With PW91, we obtain for Mg<sub>4</sub>CdZnAs<sub>4</sub> [Pm, #6] a hole eff. mass (directional harmonic avg.) of 0.329 m₀.

With PBE+U, we obtain for EuHgSnS<sub>4</sub> [Pnn2, #34] a formation energy per atom of -1.09 eV/atom.

With MACE-MPA-0 (machine-learned potential), we obtain for a sheet of MoTe2 (-3% biaxial strain in its plane) an elastic strain energy of 20.45 meV atom⁻¹ and a mean in-plane 2D stress (positive = tensile) of -3.169 N/m.

With LDA (VWN), we obtain for Ta<sub>2</sub>N (tantalum heminitride) [P6<sub>3</sub>/mmc, #194] a density of states within about 0.2 eV of the Fermi energy of 0.510 states/eV per atom.

With DFT (PBE), we obtain for ordered Sn<sub>0.5</sub>Ge<sub>0.5</sub> [Imm2, #44] (biaxial ε<sub>∥</sub> = +2%, (010) plane) an elastic strain energy of 5.744 meV atom⁻¹ and a mean in-plane stress (negative in compression) of 1.457 GPa.

Calculations on SrCaTi<sub>2</sub>O<sub>6</sub> [I-42m, #121] (biaxial ε<sub>∥</sub> = +1.6%, (001) plane) with WC (remark: doubtful) yield an electron band mass of 1.40 m₀.

Calculations on Cs<sub>2</sub>RbF<sub>3</sub> [I4/mmm, #139] (biaxial ε<sub>∥</sub> = -1.2%, (110) plane) with DFT (PBE) yield a lattice parameter a of 4.242 Å, a cell length c of 17.78 Å, a theoretical density of 4.239 g cm⁻³, an average nearest-neighbour interatomic distance of 2.889 Å, a shortest Rb–neighbor distance in the first coordination shell of 2.843 Å and a longest Rb bond length in the first coordination shell of 3.029 Å.

Calculations on LuIn3 [Pm-3m] with DFT (PBEsol) yield a ⟨v<sub>F</sub>⟩ of 7.357 10⁵ m/s, a G<sub>Hill</sub> of 28.80 GPa, a Young's modulus (Voigt–Reuss–Hill average) of 75.23 GPa, an elastic tensor component C<sub>11</sub> of 101.6 GPa, an elastic tensor component C<sub>12</sub> of 46.14 GPa and an elastic tensor component C<sub>44</sub> of 29.56 GPa.

With r2SCANh, we obtain for TiP<sub>2</sub>S<sub>6</sub> [Fdd2, #43] a calculated lowest direct band-gap energy E<sub>dir</sub> of 2.349 eV.

Calculations on ordered Si<sub>0.5</sub>Ge<sub>0.5</sub> [R-3m, #166] (biaxial ε<sub>∥</sub> = -1%, (0001) plane) with DFT (PBE) yield a softest optical mode frequency at q = 0 (negative if unstable) of 84.53 cm^-1.

Calculations on a sheet of CdI<sub>2</sub> (cadmium diiodide) with PBEsol+D3 yield a softest optical mode frequency at q = 0 (negative if unstable) of 58.90 cm^-1.

Calculations on KHAs<sub>2</sub>O<sub>6</sub> [P2<sub>1</sub>/c, #14] (biaxial ε<sub>∥</sub> = +1.2%, (100) plane) with DFT (PBE) yield an average volume per atom of 14.4 Å^3/atom. In experiments on unstrained KHAs2O6 (P21/c), the volume is 13.29 Å³/atom (293 K, diffraction).

Calculations on CaCl<sub>2</sub> (calcium dichloride) [Fm-3m, #225] with DFT (PBEsol) yield an average volume per atom of 24.3 Å^3/atom. Measurements on CaCl2 (Pnnm) find a volume of 28.09 Å³/atom (diffraction).

With HSE06 hybrid DFT, we obtain for a sheet of InI (-0.5% uniaxial strain in its plane, at right angles to a shortest lattice vector) a calculated lowest direct band-gap energy E<sub>dir</sub> of 2.781 eV.

With DFT-LDA, we obtain for cubic perovskite silver metaniobate (remark: doubtful: it includes the strain energy of another functional's geometry) a formation energy per atom of -2.12 eV/atom.

Calculations on SrCaZrTiO<sub>6</sub> [P4/n, #85] (ε_[110] = -1.2%, uniaxial) with PET-OMat-S (machine-learned potential) yield an average volume per atom of 12.7 Å^3/atom.

Calculations on AuAg<sub>12</sub>In<sub>3</sub> [Pmmm, #47] (ε_[010] = -0.8%, uniaxial) with r2SCAN meta-GGA yield an average volume per atom of 18.1 Å^3/atom.

Calculations on AlSbO4 [P3121] with DFT (PBE) yield an average volume per atom of 16.4 Å^3/atom.

Calculations on SbTaCl<sub>8</sub> [P2/m, #10] with DFT-LDA (remark: doubtful: it includes the strain energy of another functional's geometry) yield a formation energy per atom of -1.30 eV/atom.

With DFT (PBE), we obtain for Zr<sub>3</sub>Ni<sub>3</sub>C [Fd-3m, #227] a maximum atom-resolved spin moment of 0.000 Bohr magnetons.

Calculations on GaAl<sub>2</sub>N<sub>3</sub> [Cm, #8] (ordered, space group Cm, 50% unlike pairs) with PBEsol+D3 (remark: doubtful: it includes the strain energy of another functional's geometry) yield a formation energy per atom of -1.42 eV/atom.

With DFT (PBEsol), we obtain for CuNiSe2 [P3m1] (-1% biaxial strain in the (0001) plane) a density of states within about 0.4 eV of the Fermi energy of 0.523 states/eV per atom, an elastic strain energy of 1.946 meV atom⁻¹ and a mean in-plane stress (negative in compression) of -1.633 GPa.

With PBE+U, we obtain for Gd<sub>2</sub>TlSi<sub>3</sub> [Fddd, #70] a lattice parameter a of 8.208 Å, a cell parameter along the b axis of 15.98 Å and a cell length c of 16.32 Å.

Calculations on Heusler Ni2MnSn [Fm-3m] with DFT (PBEsol) (remark: doubtful: it includes the strain energy of another functional's geometry) yield a formation energy per atom of -0.15 eV/atom. In the lab, Ni2MnSn (Fm-3m) shows a formation enthalpy of -119 kJ/mol (give or take 0.03, by high-temperature direct reaction calorimetry).

With DFT-LDA, we obtain for RbGaF<sub>4</sub> [I-4m2, #119] (remark: without LO-TO splitting) a highest phonon wavenumber at q = 0 (without LO–TO splitting) of 624 cm^-1.

Calculations on NaFeO<sub>2</sub> (sodium ferrite) [C2/m, #12] (ε_[001] = +1%, uniaxial) with DFT (PBEsol) yield a maximum atom-resolved spin moment of 3.644 Bohr magnetons, an elastic strain energy of 0.413 meV atom⁻¹ and an applied uniaxial stress (σ > 0 for tension) of 1.536 GPa. Measurements on unstrained NaFeO2 (β, Pna21) find an ordered moment of 4.2 μB (for Fe, 290 K).

With DFT (PBEsol), we obtain for a sheet of ordered AlSe<sub>0.5</sub>S<sub>0.5</sub> (+1.5% in-plane biaxial strain) an elastic strain energy of 3.484 meV atom⁻¹ and a mean in-plane 2D stress (positive = tensile) of 1.431 N/m.

Calculations on SnGeSi [P3m1, #156] (ε_[11-20] = -2%, uniaxial) with PBE+D3(BJ) yield an average volume per atom of 25.7 Å^3/atom.

Calculations on Sr<sub>3</sub>Si<sub>2</sub>P<sub>4</sub> [C2/c, #15] with DFT (PBEsol) yield a formation energy per atom of -0.90 eV/atom.

With LAK, we obtain for CoGe (cobalt monogermanide) [F-43m, #216] (remark: doubtful: it includes the strain energy of another functional's geometry) an energy difference ΔE with respect to the P213 phase of 682.7 meV atom⁻¹.

With DFT (PBE), we obtain for cubic SrVO3 [Pm-3m] (spins alternating (111) planes) (remark: doubtful) a net magnetization of 0.00 μB per atom.

With PET-OMAD-S+D3(BJ) (machine-learned potential), we obtain for SiWO<sub>5</sub> [I4mm, #107] (remark: without LO-TO splitting) a highest phonon wavenumber at q = 0 (without LO–TO splitting) of 1094 cm^-1.